First-principles data

r2SCAN gives Ac2PbTe (R-3m) a cell volume per atom of 40.2 Å^3/atom.

r2SCAN gives alpha-CaAlF5 (C2/c) a cell volume per atom of 13.1 Å^3/atom. Measurements on CaAlF5 (C2/c) find a volume of 13.09 Å³/atom (diffraction).

r2SCAN gives LiZnAlF6 (P312) a cell volume per atom of 10.7 Å^3/atom.

r2SCAN gives Ho2MgNi2 (P4/mbm) a cell volume per atom of 19.6 Å^3/atom.